Task: estimate the revTPSS result for MnBi [P6_3/mmc, #194].
Answer: cell volume per atom 22 Å³/atom
Experiment gives MnBi (P63/mmc) a volume of 24.50 Å³/atom (diffraction).